Calculated properties

PET-OMat-S (machine-learned potential) predicts that Ni4Cu3Ag2 in Imm2, orthorhombic has an E_f of 0.15 eV/atom.

WC gives FeAl in R-3m, rhombohedral (remark: not the ground state; doubtful: it includes the strain energy of another functional's geometry) an E_f of -0.14 eV/atom. Experimentally, FeAl (Pm-3m) has a formation enthalpy of -50 kJ/mol (thermochemical measurement).

SevenNet-0 (machine-learned potential) gives cubic ZrO2 an E_f of -3.31 eV/atom. In the lab, ZrO2 (phase not stated) shows a formation enthalpy of -1100.6 kJ/mol (298 K).

PBEsol gives ScTi2N3 in P-3m1 an E_f of -1.99 eV/atom.

PET-OMAD-S (machine-learned potential) gives PdSe2 in C2/c (remark: doubtful: it includes the strain energy of another functional's geometry) an E_f of -0.32 eV/atom.

PBEsol gives NiAgCuAl5 in P3m1, trigonal an E_f of -0.18 eV/atom.

PBEsol predicts that FePd4In5 in P4/mmm, tetragonal has an E_f of -0.35 eV/atom.

LDA predicts that ordered In0.2Ga0.8As0.6Sb0.4 in R3m, rhombohedral (remark: doubtful: it includes the strain energy of another functional's geometry) has an E_f of -0.20 eV/atom.

HSE06 predicts that LaIrGaSi in Cmcm, orthorhombic has an E_f of -0.99 eV/atom.

GAM predicts that Ag2CuGeSe4 in I-4, tetragonal (remark: doubtful: it includes the strain energy of another functional's geometry) has an E_f of -0.09 eV/atom.

PBEsol gives Ag2ReF6 in P-3m1, trigonal an E_f of -1.45 eV/atom.

r²SCAN+rVV10 predicts that K2Sc2Bi2S in I4/mmm, tetragonal has an E_f of -1.18 eV/atom.

PET-OMat-S (machine-learned potential) gives AuZn5 in P2_1/m, monoclinic an E_f of -0.09 eV/atom.

r²SCAN gives Zr2V2Ge3 in C2/m, monoclinic an E_f of -0.40 eV/atom.

PET-OMat-S (machine-learned potential) predicts that Nb3MnFe2 in P4/mmm, tetragonal has an E_f of -0.06 eV/atom.

PET-OMAD-S (machine-learned potential) gives YSc2Au3 in P4/mmm, tetragonal an E_f of -0.84 eV/atom.

PBEsol predicts that Zr2TiPd2Ni2As4 in Pm, monoclinic has an E_f of -0.84 eV/atom.

TM predicts that Zr7TaSi8 in Cm, monoclinic (remark: doubtful: it includes the strain energy of another functional's geometry) has an E_f of -1.03 eV/atom.

LDA predicts that Y2MnPt3Si4 in P-4m2, tetragonal has an E_f of -1.05 eV/atom.

HSE06 gives InAl3As4 in P2/c (remark: doubtful: it includes the strain energy of another functional's geometry) an E_f of -0.22 eV/atom.

vdW-DF-cx gives Mg2Y3In in P-3m1 an E_f of -0.28 eV/atom.

r²SCAN gives RbKC2 in Cc an E_f of 0.14 eV/atom.

r²SCAN predicts that Ti2Mg3Al3 in Pmmm has an E_f of -0.18 eV/atom.

r²SCAN gives Ba3Ga2Ge2 in Immm, orthorhombic an E_f of -0.68 eV/atom.